First-principles data

monoclinic ordered MoS1.5Se0.5 (space group Pm), free-standing 2D crystal, number of layers: 2 by HSE06@PBE -> computed band-gap energy 1.7 eV [measured: MoS1.5Se0.5 (alloy, P63/mmc): optical gap = 1.79 eV (1 layer, photoluminescence)]
PbSnSeTe (space group R3m), (11-20) surface, 8.9 Å film by HSE06@PBE -> computed band-gap energy 1.3 eV
Hg2Zn3S5 (space group Cm), P substituting for S (site 2 of 5), 1 in 15 by r2SCAN+D4 (remark: doubtful: it includes the strain energy of another functional's geometry) -> substitutional energy 2.5 eV
cubic V2MoRu (space group Fm-3m), neutral molybdenum on the ruthenium site (Mo_Ru), 32 atoms per supercell, pure elements as reference by PET-MAD-S 1.6 (machine-learned potential) -> defect formation enthalpy ΔHf 0.4 eV